Calculated properties

LuAg [Pm-3m] by DFT (PBEsol) -> ρ(300 K) 13.8 micro-ohm cm
gamma-CuBr, pressure: 2 GPa by DFT (PBEsol) (remark: without LO-TO splitting) -> top zone-centre optical mode 161 cm^-1 [lab value: CuBr (F-43m) at ambient pressure: highest zone-centre phonon = 135 cm⁻¹ (77 K, inelastic neutron scattering)]